compound  space group  functional  result  lab value
orthorhombic CdMn2Te4  No. 74  r2SCAN  calculated Eg 0.0 eV  -
monoclinic NiV2Se4  No. 12  PBE  average volume per atom 17 A^3/atom  volume = 17.41 Å³/atom (diffraction)